How well do first-principles methods describe KSb(NO3)F3 (Pbca)?

Density: calculated: r2SCAN 3.33 g/cm³ | measured: 3.29 g/cm³ (orthorhombic)
Volume: calculated: r2SCAN 15.49 Å³/atom | measured: 15.63 Å³/atom (diffraction)